DFT results

At the HSE06 level, InBNP in #156 shows a calculated lowest direct band-gap energy E_dir of 0.720 eV.
At the PBEsol level, GeC3O8 in #5 (+4.5% (001) biaxial strain, out-of-plane dimension fixed) shows a calculated lowest direct band-gap energy E_dir of 3.836 eV.
At the PBEsol level, NaLaZr2O6 in Amm2 shows a calculated lowest direct band-gap energy E_dir of 3.641 eV.
At the PBEsol level, trigonal Se shows a calculated lowest direct band-gap energy E_dir of 0.395 eV. When Se (P3221) is measured, the smallest direct gap is 1.95 eV (at an unstated temperature).
At the HSE06 level, NaCl-type LiBr shows a calculated lowest direct band-gap energy E_dir of 6.121 eV. In the lab, LiBr (Fm-3m) shows a band gap of 7.9 eV.
According to PBEsol, a two-dimensional (2D) nanosheet of BiSbSe2Te (-1% in-plane biaxial strain) has a calculated lowest direct band-gap energy E_dir of 1.195 eV.
According to GW (G₀W₀@PBEsol), In3GaSe3S in #156 (+1% isotropic strain within the (0001) plane) has a calculated lowest direct band-gap energy E_dir of 0.835 eV.
According to TPSS, ScTlS2 in P63/mmc (+1.2% biaxial strain in the (10-10) plane) has a calculated lowest direct band-gap energy E_dir of 1.831 eV.
According to HSE06@PBE, strontium hafnium zirconium oxide (Sr2HfZrO6) in #87 (-1.5% isotropic strain within the (001) plane) has a calculated lowest direct band-gap energy E_dir of 5.781 eV.
According to optB88-vdW, InCu7O4 in C2/m (+1.2% biaxial strain in the (001) plane) has a calculated lowest direct band-gap energy E_dir of 0.789 eV.
According to GW (G₀W₀@PBE), barium strontium hafnium oxide (BaSrHf2O6) in #160 has a calculated lowest direct band-gap energy E_dir of 5.206 eV.
At the mBJ level, indium aluminum oxide (InAlO3) in #167 shows a calculated lowest direct band-gap energy E_dir of 3.953 eV.